First-principles data

monoclinic Cs2Al2P2S(0 1 0) slab [C2/m, #12], film thickness 4.0 Å
functional: r2SCAN+SOC
theoretical smallest direct gap: 2.194 eV

monoclinic yttrium ruthenium oxide (YRuO4) [P21/c, #14], (0 0 1)-oriented surface, film thickness 7.2 Å
functional: HSE
remark: doubtful
theoretical smallest direct gap: 0.401 eV

orthorhombic CdHg4Se3Te2(1 0 0) slab [Imm2, #44], film thickness 4.5 Å
functional: HSE
theoretical smallest direct gap: 1.837 eV

tetragonal Tl2CdGeS4(1 0 0) slab [I-42m, #121], film thickness 7.7 Å
functional: LDA
theoretical smallest direct gap: 1.337 eV

rhombohedral HgGaSbTe(11-20) slab [R3m, #160], film thickness 8.9 Å
functional: r2SCAN+D3(BJ)
theoretical smallest direct gap: 1.194 eV

diaspore-type HGaO2(0 1 0) slab, film thickness 7.4 Å
functional: HSE12
theoretical smallest direct gap: 4.895 eV
lab value: HGaO2 (Pnma): band gap 4.9 eV (nanostructure, UV-vis absorption)

wurtzite magnesium sulfide [P63mc, #186]
functional: HSEsol
theoretical smallest direct gap: 4.381 eV

rhombohedral Mg2Zn3Se4Te(11-20) slab [R3m, #160], film thickness 6.2 Å
functional: HSEsol+SOC
theoretical smallest direct gap: 2.865 eV

rhombohedral SrGe2P2 [R-3m, #166], 2D slab, 1 monolayer
functional: HSE
theoretical smallest direct gap: 1.806 eV

BiInSb2Se6 [Cm], sheet, 2 layers
functional: HSEsol
theoretical smallest direct gap: 1.212 eV
hole mass (harmonic mean over directions): 0.789 m_e

orthorhombic yttrium molybdenum nitride (YMoN3) [Ama2, #40]
functional: mBEEF
theoretical smallest direct gap: 1.614 eV

rhombohedral SrCaNI(11-20) slab [R-3m, #166], film thickness 9.6 Å
functional: r²SCAN
theoretical smallest direct gap: 1.355 eV

copper indium sulfide, (010) thin film, roughly 8 angstroms thick, using the ordered phase's crystallographic axes, outermost sulfur atoms replaced by selenium
functional: HSE
theoretical smallest direct gap: 1.854 eV

triclinic zinc bismuth fluoride (ZnBi2F12) [P-1, #2]
functional: HSE06+D3(BJ)
theoretical smallest direct gap: 4.356 eV

HgZn3SSe3 [Cm], (010) surface, 6.0 Å film
functional: HSE
theoretical smallest direct gap: 2.484 eV

trigonal Ga3N2P(11-20) slab [P3m1, #156], film thickness 6.8 Å
functional: HSE
theoretical smallest direct gap: 1.783 eV

hexagonal titanium disulfide [P63mc, #186]
functional: HSE06+D3
theoretical smallest direct gap: 1.128 eV

W2S3Se [Pc], sheet, 1 layer
functional: rVV10
theoretical smallest direct gap: 1.717 eV

rhombohedral potassium bismuth telluride (KBiTe2) [R-3m, #166], (11-20)-oriented surface, film thickness 4.5 Å
functional: HSE12
theoretical smallest direct gap: 2.631 eV

Ga2Al3As3Sb2 [Imm2], (100) surface, 8.3 Å film
functional: LDA
theoretical smallest direct gap: 0.833 eV

NaAuC2 [P4/mmm]
functional: HSE
theoretical smallest direct gap: 2.201 eV

monoclinic palladium silver fluoride (PdAg2F5) [C2/c, #15], (1 1 0)-oriented surface, film thickness 9.6 Å
functional: HSE
theoretical smallest direct gap: 0.537 eV

orthorhombic Mg3S2Se(1 0 0) slab [Immm, #71], film thickness 7.4 Å
functional: HSE12s
theoretical smallest direct gap: 2.594 eV

orthorhombic HfSbTe(1 0 0) slab [Immm, #71], film thickness 3.8 Å
functional: HSEsol
theoretical smallest direct gap: 0.583 eV

Fr2TlAlF6 [Fm-3m], (110) surface, 9.6 Å film
functional: GGA-PBEsol
theoretical smallest direct gap: 4.309 eV

monoclinic yttrium scandium aluminum oxide (Y2ScAlO6) [P21/c, #14], (0 1 0)-oriented surface, film thickness 8.3 Å
functional: HSE
theoretical smallest direct gap: 4.851 eV

tetragonal Rb2CuAuCl2Br4(1 0 0) slab [I4/mmm, #139], film thickness 14.8 Å
functional: GGA-PBEsol
theoretical smallest direct gap: 0.760 eV

monoclinic TiSnS3Se [Cm, #8], 2D slab, 1 monolayer
functional: r2SCAN+D3(BJ)
remark: doubtful: the gap is so narrow that the bands may be crossed or inverted
theoretical smallest direct gap: 0.848 eV

triclinic In2SiS2Se [P-1, #2], 2D slab, 2L
functional: LDA
theoretical smallest direct gap: 1.589 eV

monoclinic ordered Bi2Se0.5Te2.5(0 1 0) slab [C2/m, #12], film thickness 8.7 Å
functional: HSE12
theoretical smallest direct gap: 0.729 eV

trigonal cesium potassium cadmium phosphide (CsKCd2P2) [P-3m1, #164]
functional: HSE
theoretical smallest direct gap: 1.006 eV

rhombohedral HgZn4SeTe4 [R3m, #160]
functional: HISS
theoretical smallest direct gap: 1.113 eV